DFT results

With DFT-r2SCAN, we obtain for LaZnSi (P-6m2) a density of 5.69 g/cm³, an energy above competing phases of -35 meV/atom, a cohesive energy of 4.07 eV/atom and a states at Fermi level of 0.60 per eV per atom.
Calculations on CaY2HfO6 (R3) with DFT-r2SCAN yield a magnetic moment of 0.00 μB/atom.
Calculations on FeBe5 (F-43m) (spin-restricted) with DFT-PBE yield a density of 3.43 g/cm³, a cohesive energy of 4.00 eV/atom and a states at Fermi level of 0.92 per eV per atom. In experiments on FeBe5 (phase not stated), the density is 3.289 g/cm³ (X-ray density).
With DFT-r2SCAN, we obtain for RbBiO2 (R-3m) a density of 7.29 g/cm³, an energy above competing phases of 143 meV/atom and a cohesive energy of 3.50 eV/atom.
Calculations on BaAg2SiTe4 (I-42m) with HSEsol yield a calculated band gap of 0.61 eV.
Calculations on Cs2P3 (Fmmm) with DD-RSH-CAM with spin-orbit coupling yield a calculated excess of the least direct gap over the band gap by DD-RSH-CAM of 0.11 eV.
With DFT-r2SCAN, we obtain for Cu2GeSe3 (C2) a formation energy of -0.25 eV/atom. Experimentally, Cu2GeSe3 (Cc) has a formation enthalpy of -173.9 kJ/mol (powder, 298 K, EMF with a solid Cu+ electrolyte).
Calculations on CrTcF6 (P4/m) with r2SCAN+U yield a magnetic moment of 0.00 μB/atom.
With r2SCAN+U+rVV10 fit to orders, we obtain for α-Fe2O3 (transition: Néel) a Curie-Weiss temperature by the fit to orders of -1070 K, a magnon bandwidth by the fit to orders of 112 meV and a magnon speed by the fit to orders of 33.9 km/s. When Fe2O3 (R-3c) is measured, the Curie-Weiss temperature is -2000 K (hematite).
With r2SCAN+rVV10, we obtain for Y2C (Fd-3m) a density of 4.61 g/cm³, an energy above competing phases of 17 meV/atom, a cohesive energy of 5.88 eV/atom and a states at Fermi level of 0.62 per eV per atom.
Calculations on AgCr2Te3I (Ima2) with r2SCAN fit to orders, mean field yield a mean-field Curie temperature by the fit to orders of 451 K.
Calculations on Cs2Al2O(PO4)2 (P-1) with DFT-HSE06 yield a calculated least direct gap of 6.93 eV.
With DFT-r2SCAN, we obtain for NaZr2N3 (P-3m1) a volume of 12.9 Å³/atom.
Calculations on CoTiSb2O6 (I-42d) with r2SCAN+U yield a magnetic moment of 0.00 μB/atom.
With DFT-r2SCAN, we obtain for K2GdReH6 (Fm-3m) a volume of 13.0 Å³/atom.
With DFT-HSE06, we obtain for OsBe3 (I4/mmm) a calculated band gap of 0.53 eV.
Calculations on In7IrSiO8 (F-43m) with DFT-PBE yield a calculated band gap of 0.48 eV.
With DFT-r2SCAN, we obtain for La3CuZn2Sn3 (P-62m) a volume of 26.1 Å³/atom.
With DFT-r2SCAN, we obtain for NaGaH4 (C222_1) a density of 2.06 g/cm³, an energy above competing phases of 10 meV/atom and a cohesive energy of 2.36 eV/atom.
Calculations on SiC2F5 (C2/m) with r2SCAN+rVV10 yield a magnetic moment of 0.00 μB/atom.
With DFT-r2SCAN, we obtain for PdCuSn (F-43m) a magnetic moment of 0.00 μB/atom.
Calculations on CrVCl4 (C2/c) with r2SCAN+U+rVV10 yield a calculated least direct gap of 1.53 eV.
With r2SCAN+rVV10, we obtain for P4Se3 (R3) a density of 2.89 g/cm³, an energy above competing phases of 55 meV/atom and a cohesive energy of 3.20 eV/atom.
Calculations on VF5 (C2221) with r2SCAN+U yield a volume of 13.4 Å³/atom. In experiments on VF5 (Pnma), the volume is 14.16 Å³/atom (diffraction).